Calculated properties

At the DFT (PBEsol) level, trigonal Sc2O2Se (P-3m1, No. 164) (-3% [0001] uniaxial strain) (remark: without LO-TO splitting) shows a highest-frequency Γ mode without LO–TO splitting of 511 cm^-1.
At the GFN1-xTB (tight binding) level, tetragonal ordered Ga0.8Al0.2N (I-4m2, No. 119) (remark: without LO-TO splitting) shows a highest-frequency Γ mode without LO–TO splitting of 532 cm^-1.
At the SevenNet-l3i5 (machine-learned potential) level, rhombohedral ordered SnS0.2Se0.6Te0.2 (R3m, No. 160) (under uniaxial strain of +1.5% in the [0001] direction, other dimensions fixed) (remark: doubtful: a control may not isolate what it is meant to, or may not be quite as described; without LO-TO splitting) shows a highest-frequency Γ mode without LO–TO splitting of 198 cm^-1.
At the r2SCAN meta-GGA level, Y3TaSe7 (Cmcm) (remark: without LO-TO splitting) shows a highest-frequency Γ mode without LO–TO splitting of 282 cm^-1.
Measurements on MgSiO3 (R-3) find a highest zone-centre phonon of 802 cm⁻¹ (powder, 293 K, Raman spectroscopy). According to r2SCAN meta-GGA, monoclinic MgSiO3 (C2/m, No. 12) (remark: without LO-TO splitting) has a highest-frequency Γ mode without LO–TO splitting of 1048 cm^-1.
At the DFT (PBEsol) level, tetragonal MgSc2SiO6 (I4/m, No. 87) (remark: without LO-TO splitting) shows a highest-frequency Γ mode without LO–TO splitting of 933 cm^-1.
According to DFT (PBEsol), tetragonal AgCuIn2Te4 (I-4, No. 82) (at 4 gigapascals) (remark: without LO-TO splitting) has a highest-frequency Γ mode without LO–TO splitting of 202 cm^-1.
According to DFT (PBEsol), rhombohedral ordered Zn0.5Hg0.5SiO3 (R3, No. 146) (remark: without LO-TO splitting) has a highest-frequency Γ mode without LO–TO splitting of 783 cm^-1.
According to PET-OMat-S (machine-learned potential), trigonal TaCrC (P3m1, No. 156) ((11-20) biaxial strain, ε∥ = +1.5%, ε⊥ = 0) (remark: without LO-TO splitting) has a highest-frequency Γ mode without LO–TO splitting of 625 cm^-1.
According to HSE06 hybrid DFT, cubic ScNi4Cu (F-43m, No. 216) (at 4 gigapascals) (remark: without LO-TO splitting) has a highest-frequency Γ mode without LO–TO splitting of 407 cm^-1.
At the optPBE-vdW level, trigonal NbWSSe3 (P3m1, No. 156) (at 8 gigapascals) (remark: without LO-TO splitting) shows a highest-frequency Γ mode without LO–TO splitting of 403 cm^-1.
According to r2SCAN meta-GGA, tetragonal Ti2ZrVGe2 (P-4m2, No. 115) (remark: without LO-TO splitting) has a highest-frequency Γ mode without LO–TO splitting of 329 cm^-1.
At the DFT (PBEsol) level, rhombohedral ordered GaP0.4As0.4Sb0.2 (R3m, No. 160) ((10-10) biaxial strain, ε∥ = +1%, ε⊥ = 0) (remark: without LO-TO splitting) shows a highest-frequency Γ mode without LO–TO splitting of 349 cm^-1.
At the MACE-MPA-0 (machine-learned potential) level, orthorhombic ordered BaSn0.5Ge0.5 (Amm2, No. 38) (remark: without LO-TO splitting) shows a highest-frequency Γ mode without LO–TO splitting of 143 cm^-1.
At the DFT (PBEsol) level, Ru2NiPtO8 (Immm) (on the lattice of Ru2PdPtO8) (remark: without LO-TO splitting) shows a highest-frequency Γ mode without LO–TO splitting of 699 cm^-1.
At the PET-OMAD-S (machine-learned potential) level, Pt2Mo-type MoNi2 (remark: without LO-TO splitting) shows a highest-frequency Γ mode without LO–TO splitting of 250 cm^-1.
According to HSE06 hybrid DFT, tetragonal Rh2GaB2 (I4/mmm, No. 139) (remark: without LO-TO splitting) has a highest-frequency Γ mode without LO–TO splitting of 594 cm^-1.
Experiment gives SiO2 (rutile (stishovite), P42/mnm) a highest zone-centre phonon of 967 cm⁻¹ (Raman scattering). At the BKS (force field) level, pyrite-type SiO2 (remark: without LO-TO splitting) shows a highest-frequency Γ mode without LO–TO splitting of 1106 cm^-1.
At the HSE06 hybrid DFT level, tetragonal V4Rh (I4/m, No. 87) (remark: without LO-TO splitting) shows a highest-frequency Γ mode without LO–TO splitting of 326 cm^-1.
According to r2SCAN meta-GGA, monoclinic MoAs2 (C2/m, No. 12) (at 20 gigapascals) (remark: without LO-TO splitting) has a highest-frequency Γ mode without LO–TO splitting of 367 cm^-1.
According to PET-OMAD-S (machine-learned potential), rhombohedral ordered Cd0.2Zn0.8S0.6Se0.4 (R3m, No. 160) (remark: without LO-TO splitting) has a highest-frequency Γ mode without LO–TO splitting of 329 cm^-1.
According to r²SCAN+D3(BJ)-ATM, tetragonal CaIn2Se4 (I422, No. 97) (remark: without LO-TO splitting) has a highest-frequency Γ mode without LO–TO splitting of 251 cm^-1.
According to MACE-MPA-0 (machine-learned potential), monoclinic K2CoF2Br2 (C2/m, No. 12) (remark: without LO-TO splitting) has a highest-frequency Γ mode without LO–TO splitting of 440 cm^-1.
At the r2SCAN meta-GGA level, trigonal Cd5ZnSe4Te2 (P3m1, No. 156) (remark: without LO-TO splitting) shows a highest-frequency Γ mode without LO–TO splitting of 219 cm^-1.